DFT results

sodium thioantimonate [P4̄2₁c], at 3 GPa / PBEsol / calculated minimum direct band gap: 1.728 eV
Ti₃VSi₂Ge₂ [Pmmm], at 8 GPa / r2SCAN / frequency of the lowest Γ-point optical mode (negative values denote imaginary frequencies): 78.12 1/cm
MnBr2 [C2/m], -0.8% biaxial strain in the (001) plane / MS2 (remark: doubtful) / electron effective mass m*: 1.77 m₀
Na₂Al₂SiGe [P4mm] / PET-OMat-S (machine-learned potential) (remark: without LO-TO splitting) / highest-frequency Γ mode without LO–TO splitting: 351 1/cm
Fe₂InO₄ [R3̄m], +1.5% biaxial strain in the (0001) plane / PBEsol / DOS near EF (about ±0.2 eV): 0.535 states/eV per atom / spin polarization P close to the Fermi level: -89.25 % / highest spin moment of any atom: 3.813 μB / energy difference ΔE with respect to the unstrained lattice: 4.586 meV/atom / average of the two in-plane principal stresses (tension taken as positive): 4.209 GPa
water [P4₂nm], +2.4% uniaxial strain along [001] / r2SCAN+D3(BJ) / c-axis lattice parameter: 3.233 angstrom / calculated density: 1.680 g/cm3 / average nearest-neighbor distance: 0.984 angstrom / minimum first-shell distance around H: 0.984 angstrom / longest center-to-vertex distance in the H coordination polyhedron: 0.984 angstrom / ⟨ε⊥⟩: -0.921 % [measured: unstrained H2O (ice, P63/mmc): density = 0.917 g/cm³ (269 K)]
LiInPCl [P2/m], at 3 GPa / PBEsol / atomic volume: 19 Å3/atom
CrMn₂Sn [Fm3̄m] / PBE (remark: doubtful) / formation energy from the elements: 0.2 eV per atom
MnPtAs [F4̄3m] / PET-OMat-S (machine-learned potential) / polycrystalline longitudinal sound velocity: 3.886 km/s / polycrystalline shear wave velocity: 1.668 km/s / θD from the mean sound velocity: 213.8 K
MgCu₂VO₄ [P6̄m2], -0.5% biaxial strain in the (0001) plane / AM05+U / calculated E_gap: 0.0 eV
hafnium silicate [F4̄3m] / PBEsol / average ε∞: 2.235 [measured: HfSiO4 (phase not stated): electronic permittivity = 3.8]
MgSiP2 [P3m1], on the lattice of MgSiAs2 / AM05 (remark: without LO-TO splitting) / highest-frequency Γ mode without LO–TO splitting: 496 1/cm
Ba₂MnMoO₆ [P4/mmm] / PBEsol / DOS near EF (about ±0.2 eV): 0.265 states/eV per atom / spin polarization P close to the Fermi level: -9.53 % / highest spin moment of any atom: 3.289 μB [measured: Ba2MnMoO6 (Fm-3m): ordered moment = 3.87 μB (for Mn, 1.5 K, neutron powder diffraction)]
BaTiIr₆Si₄ [P6/mmm] / LDA / net magnetization: 0.0 Bohr magnetons per atom
NaSnFBr₂ [P4/mmm] / PET-MAD-S 1.6 (machine-learned potential) / stiffness matrix element C44: 1.28 GPa
copper(II) bromide [C2/m], at 3 GPa / rVV10 / K0: 44 GPa